Simulation summary

| formula | space group | system | observed | method | remark | result |
|---|---|---|---|---|---|---|
| Hf₂ZrTi₂N₅(010) surface | Imm2 | film thickness 8.8 Å | - | r²SCAN+rVV10 | doubtful: it includes the strain energy of another functional's geometry | surface energy 1.8 J/m² |
| Na₃BiO₄ | P2/c | neutral Bi monovacancy, 32-atom simulation cell | - | PBEsol | - | net spin moment of the cell 5.001 μB; largest spin moment on one atom 0.834 μB |
| NiAs-type PdSb | - | - | - | r2SCAN | - | density of states within about 0.4 eV of the Fermi level 0.430 states/eV per atom |
| B₂CSe | - | 2D form | - | HSE06@PBE | - | calculated band gap 1.5 eV |
| FeSi-type RuSi | - | - | band gap 0.26 eV (electrical transport) | LDA | - | calculated widest gap near the Fermi level 0.207 eV; calculated gap between filled and empty levels 0.207 eV |
| chalcopyrite CdSiAs₂ | - | - | formation enthalpy -74.5 kJ/mol | WC | - | energy of formation -0.1 eV per atom |
| Si₂CGe | Pmn2₁ | - | - | SevenNet-0 (machine-learned potential) | - | energy of formation 0.3 eV per atom |
| hexagonal LiO(11-20) surface | - | film thickness 6.3 Å | - | PBE | - | surface energy 0.8 J/m² |